- CaTiF6 (space group Fm-3m): r2SCAN0 atomic volume 17.2 Å^3/atom [measured: CaTiF6 (R-3m): volume = 16.99 Å³/atom (diffraction)]
- RbPbI3 (space group Cmcm, orthorhombic): the RPA on the volume (on PBEsol's orbitals) RPA atomic volume 42.89 Å^3/atom
- Ca2Ga2SiO6(OH)2 (space group I-42m): r2SCAN+rVV10 calculated density 3.57 g/cm3, energy relative to the most stable decomposition products 8 meV per atom, crystal binding energy relative to isolated atoms 5.37 eV per atom
- CoRuCl6 (space group R3, rhombohedral): r2SCAN+U+rVV10 magnetic moment 0.12 Bohr magnetons per atom
- rutile GeO2 (space group P42/mnm): an optimally tuned hybrid (PBE-based, with a spin-orbit correction) excess of the minimum direct energy gap over Eg as predicted by the optimally tuned hybrid 0.00 eV
- V7O3 (space group C2/m, monoclinic), spin-restricted: DFT-r2SCAN atomic volume 10.7 Å^3/atom
- Rb2Co2O5 (space group C2/c): r2SCAN+U atomic volume 16.9 Å^3/atom
- Si2CN (space group Pnnm): DFT-r2SCAN atomic volume 11.1 Å^3/atom
- baddeleyite-type TiO2: DFT-r2SCAN calculated density 4.57 g/cm3, energy relative to the most stable decomposition products 41 meV per atom, crystal binding energy relative to isolated atoms 6.74 eV per atom [measured: density = 4.72 g/cm³ (akaogiite); TiO2 (phase not stated): cohesive energy = 436 kcal/mol (298 K)]
- Li2CaSiO4 (space group I-42m, tetragonal): DD-r2SCANH Eg^dir − Eg (DD-r2SCANH) 0.50 eV
- CoPd2H2 (space group I4/mmm, tetragonal): DFT-PBE calculated Eg 0.00 eV
- Na3RuO3 (space group Cmcm, orthorhombic): DFT-r2SCAN magnetic moment 0.00 Bohr magnetons per atom